Task: estimate the HSE06 result for the (101) surface of La2NiAl4Ge2 (I4/mmm) (4.1 Å film) (remark: doubtful: it includes the strain energy of another functional's geometry).
Answer: γ_surf 1.31 J/m2

Q: What does PBEsol give for Bi substituting for Sb in Al5NAs3Sb (P1, #1) (site fraction 1/4)?
A: The a is 3.872 angstrom, the b lattice parameter is 5.418 angstrom, the lattice constant c is 10.41 angstrom, the mean distance between the dopant and its 4 nearest neighbours is 2.685 angstrom and the atomic volume change ΔΩ/Ω_0 is 0.346 %.

Task: estimate the OFR2 result for Ge substituting for Al (next to 1 N) in In3Al2N4As (Cm, #8) (site fraction 1/6).
Answer: DOS within ~0.4 eV of E_F 0.069 states/eV per atom

Q: What does r²SCAN give for Sn substituting for Se in NaCl-type CdSe (site fraction 1/16) (remark: doubtful: it includes the strain energy of another functional's geometry)?
A: The substitutional energy is 3.26 eV.

Q: What does MS-PBEl give for NaPt3O4 (Pm-3n)?
A: The DOS within ~0.4 eV of E_F is 0.174 states/eV per atom.

Task: estimate the SevenNet-l3i5 (machine-learned potential) result for In3Al2GaAs3Sb3 (P31m, #157).
Answer: V/N 29.8 Å^3/atom

Q: What does r²SCAN give for MgInAl (I4mm, #107)?
A: The DOS within ~0.4 eV of E_F is 0.423 states/eV per atom.

Q: What does LDA give for the (110) surface of TaMoNiAl (F-43m) (4.3 Å film) (remark: doubtful: it includes the strain energy of another functional's geometry)?
A: The γ_surf is 2.43 J/m2.

Q: What does HSE06 give for the (001) In2Se surface (C2/m, #12) (thickness t = 12.2 Å)?
A: The E_vac − E_CBM is 3.73 eV.

Task: estimate the LDA result for a neutral vacant Al site in ScTiCu4GaAl (P4/mmm, #123) (32-atom supercell, referenced to the pure elements) (remark: doubtful: it includes the strain energy of another functional's geometry).
Answer: energy of formation 3.51 eV

Q: What does r²SCAN give for the (001) surface of Sr2La2O5 (Cmce) (13.6 Å film)?
A: The valence band maximum below the vacuum level is 4.03 eV.

Task: estimate the HISS+SOC result for KLaS2 (R-3m, #166).
Answer: calculated bandgap energy 3.85 eV
In experiments on KLaS2 (R-3m), the optical gap is 3.82 eV (at room temperature, from the photoluminescence excitation spectrum, on a lightly Eu-doped single crystal).

Task: estimate the r²SCAN result for the (101) surface of Ag6Al (I4/mmm) (8.7 Å film) (remark: doubtful).
Answer: DOS within ~0.2 eV of E_F 0.295 states/eV per atom

Q: What does r2SCAN+D4 give for an isolated sheet of Ga2Se5 (C2/m, #12) (1 layer thick)?
A: The E_vac − E_CBM is 3.85 eV.

Q: What does PBEsol+DMFT give for La4FeNiO8 (C2/m, #12)?
A: The largest screened d-shell local moment in the paramagnetic phase is 3.719 μ_B and the maximum equal-time d-shell moment is 3.760 μ_B.

Task: estimate the r²SCAN result for a neutral Al vacancy (site 2 of 3) in InAl3P2As2 (Pm) (32-atom cell).
Answer: average outward movement of the atoms coordinating the defect site -0.228 angstrom and largest atomic shift in the host crystal 0.778 angstrom

Q: What does mBEEF give for YPd2Sn (P6_3/mmc, #194)?
A: The calculated bandgap energy is 0.00 eV.
When YPd2Sn (phase not stated) is measured, the band gap is 0 eV (a metal, no gap).

Task: estimate the DD-r2SCANH result for a neutral vacant O site (site 4 of 8) in Ti3SiO8 (Pm, #6) (24 atoms/cell).
Answer: calculated max. energy gap near E_F 3.464 eV, calculated energy gap between occupied and unoccupied states 2.510 eV, net spin magnetization integrated over the cell 2 μ_B and largest atomic spin magnetic moment 0.679 μ_B

Q: What does r²SCAN give for the (11-20) Ge4C surface (R-3m, #166) (thickness t = 5.6 Å)?
A: The WF is 4.65 eV.

Task: estimate the HSE06 result for a neutral Cs vacancy in Cs2Pb2STe2 (C2/m) (28-atom cell).
Answer: calculated max. energy gap near E_F 1.315 eV and calculated energy gap between occupied and unoccupied states 0.000 eV

Task: estimate the MACE-MPA-0 (machine-learned potential) result for CrPd4Au4 (I4/mmm, #139) (remark: not the ground state).
Answer: formation enthalpy -0.06 eV atom⁻¹

Q: What does PBEsol give for NaAg2Tl3S6 (C2/m, #12)?
A: The longitudinal sound speed in the polycrystalline material is 3.564 km/s, the v_t (polycrystal) is 1.846 km/s and the Θ_D (elastic) is 224.8 K.

Task: estimate the HISS result for CrN (I4/mmm, #139).
Answer: DOS within ~0.4 eV of E_F 0.000 states/eV per atom and largest atomic spin magnetic moment 2.585 μ_B
Measurements on CrN (phase not stated) find an ordered moment of 2.36 μB (for Cr, 4.2 K, low-temperature distorted phase, neutron diffraction).

Task: estimate the HSE06 result for AuIn (P2_1/m, #11).
Answer: DOS within ~0.4 eV of E_F 0.260 states/eV per atom